DFT results

According to HSE06 hybrid DFT, LaY$_{4}$N$_{5}$ [R$\bar{3}$m] ((0001)-plane biaxial strain: +2%, cell clamped out of plane) has a calculated band gap of 1.01 eV.
At the HSE06 hybrid DFT level, InGaPAs [R3m] (biaxially strained by -1.2% in the (0001) plane) shows a calculated band gap of 0.92 eV.
At the GLLB-SC level, Ge$_{2}$N$_{2}$O [Imm2] ([010] axis strained uniaxially by -3%) shows a calculated band gap of 4.43 eV.
According to LDA+U, GeCrTe$_{3}$ [R$\bar{3}$] has a calculated band gap of 0.00 eV. When it is measured, the band gap is 0.6 eV (indirect, approximate).
At the AM05 level, TiNbRu$_{2}$ [P4/mmm] shows a calculated band gap of 0.00 eV.
At the r2SCANh level, ScGaAl$_{2}$N$_{4}$ [P$\bar{4}$2m] shows a calculated band gap of 4.26 eV.
At the HSE06@PBE level, Sr$_{2}$AlTaO$_{6}$ [P4/mmm] ([100] axis strained uniaxially by -0.5%) shows a calculated band gap of 3.02 eV.
According to PBE+D3(BJ), GeC [P6$_{3}$/mmc] (remark: doubtful) has a calculated band gap of 0.18 eV.
At the AM05 level, HfTi$_{2}$Ta$_{3}$N$_{6}$ [Pmm2] (+1.5% strain along [001], no Poisson relaxation) shows a calculated band gap of 0.00 eV.
At the PBE0@PBE level, a 2D form of BiSbTe$_{3}$ shows a calculated band gap of 1.76 eV.
According to r2SCAN meta-GGA, Ga$_{2}$AlNBi$_{2}$ [I$\bar{4}$m2] has a calculated band gap of 0.00 eV.
According to r2SCAN+D3(BJ), AgH$_{2}$AlCO$_{5}$ [Imma] has a calculated band gap of 3.05 eV.
According to HSEsol, LaNbO$_{4}$ [Cmmm] has a calculated band gap of 3.37 eV. As measured, LaNbO4 (monoclinic fergusonite, C2/c) has a band gap of 4.35 eV (powder, UV-vis diffuse reflectance).
According to HSE06@PBE, I-AuBr [I4$_{1}$/amd] ((110)-plane biaxial strain: +2%, cell clamped out of plane) has a calculated band gap of 2.57 eV.
According to DFT (PBEsol), Ga$_{6}$InAlN$_{8}$ [P$\bar{4}$2m] (lattice fixed to that of Sc$_{6}$InAlN$_{8}$) has a calculated band gap of 0.58 eV.
According to r2SCAN meta-GGA, Ba$_{3}$ZrTi$_{2}$O$_{9}$ [Cmm2] has a calculated band gap of 2.60 eV.
At the HSE06@PBE level, RbInClBr [P4mm] shows a calculated band gap of 3.32 eV.
At the PBE0@PBE level, Sr2Si [Pnma] shows a calculated band gap of 1.40 eV.
At the DFT-LDA level, marcasite-type RuSb$_{2}$ [Pnnm] (biaxially strained by -1% in the (001) plane) shows a calculated band gap of 0.00 eV. In the lab, unstrained RuSb2 (Pnnm) shows a band gap of 0.3 eV (powder, 300 K, thermal activation of conductivity).
According to DFT (PBEsol), ordered PdSe$_{0.75}$S$_{1.25}$ [R3] (biaxially strained by +1% in the (10$\bar{1}$0) plane) has a calculated band gap of 0.00 eV.
At the DFT (PBEsol) level, β-HGaO2 [Pmn21] shows a calculated band gap of 3.38 eV. As measured, HGaO2 (Pnma) has a band gap of 4.9 eV (nanostructure, UV-vis absorption).
At the DFT (PBEsol) level, ScLuO3 [P3m1] (-3% uniaxial strain along [1-100]) shows a calculated band gap of 3.69 eV.
At the DFT-LDA level, cubic InN ((001)-plane biaxial strain: -4.5%, cell clamped out of plane) shows a calculated band gap of 0.00 eV. When unstrained InN (zincblende, F-43m) is measured, the band gap is 0.61 eV (direct).
According to DFT (PBEsol), wolframite-type ZnWO$_{4}$ (biaxially strained by -2% in the (100) plane) has a calculated band gap of 2.80 eV.